Calculated properties

zinc-blende boron monophosphide in F-43m, cubic / r²SCAN / volume: 11.6 Å³ per atom; vs measured: volume = 11.68 Å³/atom (diffraction)